Computed values

- α-GeTe in R3m, rhombohedral: MS2, Reuss's bound, as under hydrostatic pressure bulk modulus B0 43 GPa [measured: bulk modulus 36.7 GPa (resonant ultrasound spectroscopy at room temperature)]